First-principles data

We ran HISS on As_C in a sheet of CoC4N2H4Cl2 (1 out of 8) (remark: doubtful: the run may have ended in a false, metastable or unconverged electronic or spin state) and found that its VBM depth below vacuum is 5.16 eV.
We ran r²SCAN on ordered Mo0.25W0.75Pt in Fmm2 and found that its density of states within about 0.4 eV of the Fermi energy is 0.572 states/eV per atom and its formation energy referenced to the Pmma phases of MoPt and WPt is -2.238 meV per atom.
When the (110) surface of Ta8V in I4/mmm (13.8 Å film) is calculated with r²SCAN, the electron work function is 4.84 eV.
We ran r²SCAN on Fe_Bi (site 1 of 2) in Bi3La4Te in I4/mmm (1 out of 12) and found that its energy of substitution is 5.01 eV.
When a neutral O interstitial in SrMnAsO6 in P312 (27-atom cell) is calculated with PBEsol+DMFT, the largest persistent d-electron local moment in the paramagnet is 2.882 μB and the max. instantaneous d moment is 3.118 μB.
We ran r²SCAN on Na2TiF6 in P-31m and found that its volume per atom is 12.6 Å³ per atom. In experiments on Na2TiF6 (P-3m1), the volume is 13.93 Å³/atom (diffraction).
When the (100) surface of SrO2 in Immm (10.5 Å film) is calculated with PBEsol, the calculated energy band gap is 1.58 eV.
When Pd2Pt8Rh in C2/m is calculated with r2SCAN+SOC, the density of states within about 0.4 eV of the Fermi energy is 1.422 states/eV per atom.